First-principles data

NbMnLiO$_4$ [P4$_3$22], neutral V$_\text{Li}$ center, pure-element reservoirs, 28-atom supercell by DFT-PBE -> formation energy 2.8 eV
Co2PtPd [Pmmm], (110) surface, 8.7 Å film by DFT-PBE -> work function 5.0 eV
ordered ZnSe$_{0.6}$Te$_{0.4}$ [Imm2] by DFT-PBEsol (remark: doubtful) -> mean electronic relative permittivity 8.336, long-wavelength refractive index (mean over directions) 2.887
Au3In2Ga4 [P-3m1] by DFT-PBEsol -> density of states within about 0.2 eV of the Fermi level 0.324 states/eV per atom
alpha-TiCl3 [R-3] by rev-vdW-DF2 -> volume 22 Å³/atom; vs measured: volume = 24.04 Å³/atom (diffraction)
ZrTaSnSe4S2, sheet by DFT-PBE -> work function 5.4 eV
HfZrTi2W8 [P3m1] by DFT-PBE -> elastic constant C33 336.6 GPa, elastic constant C44 66.46 GPa
Hf2Ti4C3N3 [C2], neutral C vacancy (site 2 of 3), 36-atom cell, from the pure elements by DFT-r2SCAN -> formation energy 1.2 eV